Computed values

Within DFT-r2SCAN, Ca3Cu2O4Cl2 (I4/mmm, No. 139) (-1% biaxial strain in the (100) plane) is found to have a volume of 14 Å³/atom.
Within DFT-PBEsol, In2CN2O2 (P6_3/mmc, No. 194) is found to have a volume of 12 Å³/atom.
Within DFT-HSE06, Cs3RbOI2 (Immm, No. 71) (+1% biaxial strain in the (001) plane) is found to have a volume of 47 Å³/atom.
Within DFT-PBEsol, Ba3Cu6SiGe2 (C2/c, No. 15) is found to have a volume of 21 Å³/atom.
LuSc5SiSe3S2 (Cm) was studied in DFT-PBEsol, where its volume equals 19 Å³/atom.
AuCo2InSn4 (P-3m1) was studied in DFT-HSE06, where its volume equals 20 Å³/atom.
Within DFT-PBEsol, Sc2ZnSb4 (P-4m2, No. 115) is found to have a volume of 23 Å³/atom.
Within rev-vdW-DF2, ordered Mo0.25W0.75S1.75Te0.25 (P3m1, No. 156) is found to have a volume of 19 Å³/atom.
Within DFT-HSE06, NiPdAuZn3 (I4/mmm) (+0.75% biaxial strain in the (110) plane) is found to have a volume of 14 Å³/atom.
TiIr (Pm-3m, No. 221) (at 4 GPa) was studied in DFT-r2SCAN, where its volume equals 15 Å³/atom. As measured, TiIr (P4/mmm) at ambient pressure has a volume of 14.74 Å³/atom (diffraction).
FeCo2Sn (P4/mmm, No. 123) (+1.6% biaxial strain in the (001) plane) was studied in optPBE-vdW, where its volume equals 14 Å³/atom.
MnAu3Mg (P21/m) was studied in DFT-r2SCAN, where its volume equals 17 Å³/atom.
Within DFT-PBEsol, LaNiRhSn2 (P4/nmm, No. 129) (-1.5% biaxial strain in the (001) plane) is found to have a volume of 20 Å³/atom.
GeS2 (P4_12_12, No. 92) was studied in DFT-r2SCAN, where its volume equals 24 Å³/atom. Experiment gives GeS2 (I-42d) a volume of 22.88 Å³/atom (diffraction).
In4AsPSb2 (I-4) was studied in DFT-r2SCAN, where its volume equals 31 Å³/atom.
Within DFT-r2SCAN, LaMnGe (P4/nmm, No. 129) (-1% uniaxial strain along [001]) (remark: doubtful: it relaxed to a cell whose proportions differ from the given one's by over 8%) is found to have a volume of 23 Å³/atom.
Within DFT-r2SCAN, CsLi2I3 (P-4m2, No. 115) is found to have a volume of 38 Å³/atom.
Within r²SCAN+D3(BJ), H2TeNF5 (P21) is found to have a volume of 12 Å³/atom. When it is measured, the volume is 12.69 Å³/atom (160 K, diffraction).
Ca3AsClBr2 (P4/mmm) was studied in TM, where its volume equals 28 Å³/atom.
Within rev-vdW-DF2, NbSeS (P3m1, No. 156) is found to have a volume of 20 Å³/atom.
Ti6C3N (C2) was studied in SOGGA, where its volume equals 12 Å³/atom.
Within DFT-PBEsol, Hf5AlRh4 (P4/mmm) is found to have a volume of 17 Å³/atom.
rhombohedral Sb2Te3 (R-3m, No. 166) was studied in PET-MAD-S 1.6+D3(BJ) (machine-learned potential), where its volume equals 33 Å³/atom. In the lab, it shows a volume of 31.24 Å³/atom (diffraction).
ordered Zr4FeIn0.5Ga2.5 (I4/mmm, No. 139) was studied in DFT-r2SCAN, where its volume equals 18 Å³/atom.
Within SevenNet-0 (machine-learned potential), Co6NiPd (Pm, No. 6) (Pm order with 56% unlike pairs) is found to have a volume of 11 Å³/atom.
Within BEEF-vdW, Au3Cu (I4/mmm, No. 139) is found to have a volume of 17 Å³/atom. When Au3Cu (Pm-3m) is measured, the volume is 17.07 Å³/atom (diffraction).
Within rigid-ion Morse (force field), SrAl2O4 (P2_1, No. 4) is found to have a volume of 13 Å³/atom. Experiment gives it a volume of 13.71 Å³/atom (diffraction).
ordered Tl2Si0.5Ge0.5S5 (P1, No. 1) was studied in DFT-r2SCAN, where its volume equals 29 Å³/atom.
Within DFT-PBEsol, BaCa5O6 (C2/m, No. 12) (+3% biaxial strain in the (001) plane) is found to have a volume of 15 Å³/atom.
Sr3Zn2P4 (C2/m, No. 12) was studied in DFT (LDA), where its volume equals 22 Å³/atom.
TiMo4 (C2/m, No. 12) (+1% biaxial strain in the (010) plane) was studied in SevenNet-l3i5 (machine-learned potential), where its volume equals 16 Å³/atom.
Within DFT-PBEsol, ordered HgSe0.8Te0.2 (P3m1, No. 156) (-0.5% uniaxial strain along [0001]) is found to have a volume of 30 Å³/atom.